First-principles data

[DFT-PBEsol] Hf3As2S3 (space group P-62m), (10-10) face, 12.3 Å film: γ_surf = 1.53 J/m²
[DFT-r2SCAN] HfTiO4 (space group Pmn21), Sb substituting for Ti, 1 in 4: total magnetization of the cell = 1 Bohr magnetons, maximum atom-resolved spin moment = 0.245 Bohr magnetons
[DFT-HSE06] ZrPdSn (space group F-43m), neutral Sn vacancy, 24-atom cell (remark: doubtful: the step to a band edge, which was taken from another method's bands, may not hold here): calculated energy gap between occupied and unoccupied states = 0.000 eV
[r²SCAN+D3(BJ)] hafnium silicon telluride (HfSiTe) (space group P4/nmm), substitutional Br impurity at the Te site, 1 in 8: substitution energy E_sub = -0.66 eV
[DFT-PBE] wurtzite BP (space group P63mc): cell volume per atom = 11.8 Å3/atom [experiment: BP (F-43m): volume = 11.77 Å³/atom (diffraction)]
[DFT-PBE] MoWCa2O8 (space group I-4): cell volume per atom = 13.5 Å3/atom
[HSE06@PBE] PbBr2 (space group R-3m), sheet, 1 layer: EA = 3.97 eV
[DFT-PBE] NiCo2Fe3 (space group Cmmm): D(E) averaged from about 0.2 eV below to about 0.2 eV above E_F = 0.989 states/eV per atom, spin polarization P close to the Fermi level = -72.41 %, maximum atom-resolved spin moment = 2.738 Bohr magnetons
[PET-OMat-S (machine-learned potential)] silicon carbide (SiC) (space group R-3m): cell volume per atom = 11.1 Å3/atom [experiment: SiC (R3m): volume = 10.33 Å³/atom (diffraction)]
[DFT (LDA)] SnAlCuO4 (space group Imma): magnetic moment = 0.00 μB per atom
[AM05] PbCdTe2 (space group R-3m), neutral Pb vacancy, 28-atom cell, from the pure elements (remark: doubtful: it includes the strain energy of another functional's geometry): formation enthalpy = 1.35 eV
[DFT-PBEsol] δ′-Ti2N (space group I41/amd), (110) surface, 5.8 Å film: vacuum work function = 3.34 eV